DFT results

Experiment gives VO2 (C2/m) a density of 4.05 g/cm³ (VO2(B)). Experiment gives VO2 (C2/m) a bulk modulus of 129.1 GPa (nanostructure, X-ray diffraction in a diamond anvil cell). We ran r²SCAN+U on VO2(M2) (space group C2/m) and found that its G-modulus is 101 GPa, its elastic modulus is 262 GPa, its Poisson's ratio ν is 0.30, its density is 4.65 g/cc, its bulk modulus −V(∂P/∂V) is 212 GPa and its universal anisotropy index A^U is 0.54.
When ScFe2Ga2C (space group P4/mmm) is calculated with r²SCAN, the G-modulus is 72.5 GPa, the elastic modulus is 183 GPa, the Poisson's ratio ν is 0.26, the density is 6.40 g/cc, the bulk modulus −V(∂P/∂V) is 127 GPa and the universal anisotropy index A^U is 0.33.
We ran r²SCAN on Ba3O9W2 (space group R-3c) and found that its G-modulus is 25.6 GPa, its elastic modulus is 69.2 GPa, its Poisson's ratio ν is 0.35, its density is 7.36 g/cc, its bulk modulus −V(∂P/∂V) is 75.7 GPa and its universal anisotropy index A^U is 4.7.
When Hf3C2S (space group P63/mmc) is calculated with r²SCAN, the G-modulus is 145 GPa, the elastic modulus is 349 GPa, the Poisson's ratio ν is 0.21, the density is 11.6 g/cc, the bulk modulus −V(∂P/∂V) is 199 GPa and the universal anisotropy index A^U is 0.02.